r2SCAN meta-GGA gives monoclinic Ge5Se6 (space group C2/m, #12) a volume of 22.8 Å³/atom. As measured, K4CdAs2 (R-3m) has a volume of 38.42 Å³/atom (diffraction). r2SCAN meta-GGA predicts that K4CdAs2 (space group R-3m) has a volume of 38.4 Å³/atom. rev-vdW-DF2 gives hexagonal YPtAs (space group P63/mmc, #194) a volume of 20.1 Å³/atom. Experiment gives Ba3(PO4)2 (R-3m) a volume of 14.64 Å³/atom (diffraction). r2SCAN meta-GGA predicts that palmierite-type barium phosphate has a volume of 14.7 Å³/atom.